Computed values

Formula  Space group  Case  experiment  Theory  Result
Nb3MoS8  R3m  -  -  LDA  formation energy from the elements -1.2 eV/atom
Al$_4$NSb$_3$  I$\bar{4}$2m, no. 121  uniaxial strain ε = +1.5% along [110]  -  r²SCAN  unit-cell parameter a 5.788 Å; cell parameter along the c axis 11.01 Å; crystallographic density D$_x$ 4.387 g/cm3; ⟨d$_{NN}$⟩ 2.226 Å; shortest Al nearest-neighbour distance 1.956 Å; longest Al–X distance (X = first-shell neighbor) 1.959 Å
Ta$_5$Fe  P4/mmm, no. 123  +2.4% biaxial strain parallel to (100), zero out-of-plane strain  -  HSEsol  mean density of states in a window of roughly ±0.2 eV centred on E$_F$ 0.784 states/eV per atom; spin polarization around the Fermi energy 4.79 %; largest single-site spin moment (m$_{max}$) 2.739 μB; energy difference ΔE with respect to the unstrained lattice 24.24 meV atom⁻¹; average in-plane stress (tensile positive) 8.725 GPa
LaAuSn  P6$_3$mc, no. 186  +1% (0001) biaxial strain  unstrained LaAuSn (LiGaGe-type hexagonal, P63mc): a = 4.738, c = 7.863 Å (single crystal, 296 K, single-crystal XRD)  r²SCAN  unit-cell parameter a 4.808 Å; cell parameter along the c axis 7.944 Å; crystallographic density D$_x$ 9.492 g/cm3; ⟨d$_{NN}$⟩ 2.960 Å; shortest Sn nearest-neighbour distance 2.848 Å; longest Sn–X distance (X = first-shell neighbor) 2.848 Å